Computed values

Crystal	Space group	System	experimental value	Method	Remark	Result
Mn₅Ga	#65	-	-	DFT (PBEsol)	-	magnetization M 0.57 μB per atom
ordered AuGaSe₁.₅Te₀.₅	#5	-	-	DFT (PBEsol)	without LO-TO splitting	highest-frequency Γ mode without LO–TO splitting 236 cm^-1
RbC	#189	-	-	AM05	-	V/N 27.7 Å3/atom
AuSi	Immm	-	-	DFT (PBEsol)	without LO-TO splitting	highest-frequency Γ mode without LO–TO splitting 406 cm^-1
V₅RuGe₂	#115	-	-	DFT (PBEsol)	without LO-TO splitting	highest-frequency Γ mode without LO–TO splitting 318 cm^-1
MgSn₅	#189	uniaxial [0001] strain of +2.25%	-	DFT (PBEsol)	-	V/N 25.6 Å3/atom
h-boron nitride	-	uniaxial [11̄00] strain of +3.6%	BN (hexagonal (h-BN), P63/mmc): smallest direct gap 6.45 eV (film, doped, 300 K, photocurrent excitation spectroscopy)	evGW0@r2SCAN	-	calculated smallest direct gap 6.412 eV
CsKSe	#216	-	-	PET-OMat-S+D3(BJ) (machine-learned potential)	-	E_form -1.08 eV atom⁻¹
Sc₂HfCu	#123	uniaxial [001] strain of +0.5%	-	HSE06 hybrid DFT	-	lowest Γ-point phonon frequency excluding acoustic modes (imaginary reported as negative) 61.28 cm^-1
SrPbMgO₂ICl	#8	-	-	DFT (PBEsol)	-	V/N 22.8 Å3/atom
YTa₂Ru₃	#123	-	-	HSE06 hybrid DFT	-	calculated band-gap energy 0.00 eV
BaSr2CaSe2S2	P2/m	-	-	DFT (PBEsol)	-	bulk elastic modulus 48 GPa